DFT results

With DFT (r2SCAN), we obtain for AlTaO4 in C2/c (remark: doubtful: it includes the strain energy of another functional's geometry) an enthalpy of formation of -3.1 eV atom⁻¹.
Calculations on ScGaSe2Te in R3m with r²SCAN+rVV10 yield a calculated band gap of 0.3 eV.
Calculations on NbW3Te8 in Pm with DFT-PBEsol yield a calculated band gap of 0.0 eV.
With DFT-PBEsol, we obtain for TaNbO5 in P2/m ((100) plane strained biaxially by -0.5%) an average volume per atom of 12 Å³/atom.
With DFT (r2SCAN), we obtain for BC2N in Pmm2 (+3% uniaxial deformation along [010]) a calculated lowest direct band-gap energy E_dir of 1.702 eV.
With SevenNet-0 (machine-learned potential), we obtain for Pb2MgF6 in P-3m1 an average volume per atom of 16 Å³/atom.
With MEAM (force field), we obtain for FePt3 in P4/mmm ((001) plane strained biaxially by +0.75%) an average volume per atom of 14 Å³/atom. As measured, unstrained FePt3 (Pm-3m) has a volume of 14.42 Å³/atom (diffraction).
Calculations on ThFe4Al8 in I4/mmm with DFT (r2SCAN) yield a total magnetic moment per atom of 0.5 μ_B/atom.
Calculations on Co2Sn in P63/mmc (at 6 GPa) with DFT (r2SCAN) yield an a-axis lattice constant of 4.260 angstrom, a c-axis length of 5.069 angstrom, a density of 9.865 g/cm³, an average nearest-neighbor distance ⟨d_NN⟩ of 2.484 angstrom and a ⟨d⟩ from the Sn site to its 11 NNs of 2.641 angstrom. Experiment gives Co2Sn (P63/mmc) at ambient pressure a = 4.109, c = 5.18 Å (diffraction).
Calculations on InAgS in Pmmm (under an applied pressure of 15 GPa) with DFT (r2SCAN) yield a near-Fermi-level density of states (DOS, window half-width ≈ 0.4 eV) of 0.303 states/eV per atom.
Calculations on Ge2Si in Cmcm with DFT-PBE yield an enthalpy of formation of 0.0 eV atom⁻¹.
Calculations on BaIn2 in P4/nmm with DFT-PBEsol yield an a-axis lattice constant of 4.961 angstrom, a c-axis length of 8.089 angstrom, a density of 6.121 g/cm³ and an average nearest-neighbor distance ⟨d_NN⟩ of 3.223 angstrom.
With PET-OMAD-S (machine-learned potential), we obtain for GaAs (-3% uniaxial deformation along [111]) a lowest q = 0 optical phonon frequency ν_opt (minus sign if imaginary) of 258.8 cm⁻¹.
Calculations on Cs2ZnSeSO6 in R-3m with DFT-PBEsol yield a calculated band gap of 3.5 eV.
Calculations on WPtSi in Cmcm with MACE-MPA-0 (machine-learned potential) (remark: doubtful: it relaxed to a cell whose proportions differ from the given one's by over 8%) yield an enthalpy of formation of -0.1 eV atom⁻¹.
Calculations on Cd2SSe in P3m1 ((11-20) biaxial strain, ε_∥ = +2.25%, ε_⊥ = 0) with DFT-PBEsol yield a calculated lowest direct band-gap energy E_dir of 0.475 eV.
With PW91, we obtain for rhombohedral Al4C3 in R-3m ((0001) plane strained biaxially by -1.6%) an average volume per atom of 11 Å³/atom. Experiment gives unstrained Al4C3 (R-3m) a volume of 11.42 Å³/atom (diffraction).
With DFT-PBEsol, we obtain for TiN (uniaxial [001] strain of +3%, laterally clamped) a lowest q = 0 optical phonon frequency ν_opt (minus sign if imaginary) of 444.7 cm⁻¹.
With DFT (LDA), we obtain for CrZr4NbN6 in P-3m1 (remark: doubtful: it includes the strain energy of another functional's geometry) an enthalpy of formation of -2.0 eV atom⁻¹.
With revPBE, we obtain for NbRe2 in P-3m1 a near-Fermi-level density of states (DOS, window half-width ≈ 0.2 eV) of 0.844 states/eV per atom and a mean Fermi speed of 5.054 10⁵ m/s.
Calculations on Co3Ni3Sn4S4 in Cm ((001) plane strained biaxially by -0.8%) with DFT-PBEsol yield a near-Fermi-level density of states (DOS, window half-width ≈ 0.4 eV) of 0.623 states/eV per atom, a strain energy E_s of 1.105 meV/atom and a mean biaxial stress (tension positive) of -1.483 GPa.
With DFT (r2SCAN), we obtain for GeSi3O8 in C2 (+1.6% uniaxial strain along [010], other dimensions held) a conduction-band effective mass of 0.58 m0.
With DFT (r2SCAN), we obtain for MgHg3Se4 in Pm an average volume per atom of 29 Å³/atom.
With PBE+D3(BJ), we obtain for HfSnS3Se in Cm ((001) plane strained biaxially by +1%) an average volume per atom of 23 Å³/atom.
Calculations on PtPd in Fd-3m with DFT-PBE yield a relative energy E_rel (reference: R-3m ordering) of 0.984 meV/atom.
Calculations on CrNiC2O6 in R-3 with DFT-PBE yield an enthalpy of formation of -1.3 eV atom⁻¹.
With PBE+D3(BJ), we obtain for ZrTiN2I2 in Pmm2 a longest I–neighbour distance in the first coordination sphere of 3.130 angstrom.
Calculations on AuCu3Sn4 in P2/m ((001) plane strained biaxially by +1.6%) with DFT-PBE yield a calculated band gap of 0.0 eV.
With PW91, we obtain for GeTiO4 in Cmmm (fixed GeSiO4 cell) an orientationally averaged effective hole mass (harmonic average) of 1.444 m0.
Calculations on Li4NH in I4_1/a ((100) plane strained biaxially by -1%) with DFT-PBE yield a conduction-band effective mass of 0.50 m0.
Calculations on Bi2RuVO6 in P4/mmm with DFT-PBEsol yield an average volume per atom of 12 Å³/atom.
With hybrid DFT (HSE06), we obtain for Nb2O5 in Pbam (uniaxial [010] strain of +1%, laterally clamped) a calculated band gap of 4.0 eV. When unstrained Nb2O5 (phase not stated) is measured, the band gap is 3.4 eV (approximate).